Within PBEsol, yttrium orthoaluminate [R-3] (external pressure of 8 GPa) is found to have an atomic volume of 10.8 Å^3/atom. Experiment gives YAlO3 (P63/mmc) at ambient pressure a volume of 12.34 Å³/atom (diffraction).
Li2Zn2PAs [R3m] was studied in HSE06@PBE, where its calculated bandgap equals 1.73 eV.
Within PBE+U, Gd4Ti3O12 [R-3] is found to have a largest on-site spin moment of 6.840 μB.
KScSn2O6 [P4/mmm] (external pressure of 12 GPa) was studied in MACE-MPA-0+D3(BJ) (machine-learned potential), where its atomic volume equals 12.1 Å^3/atom.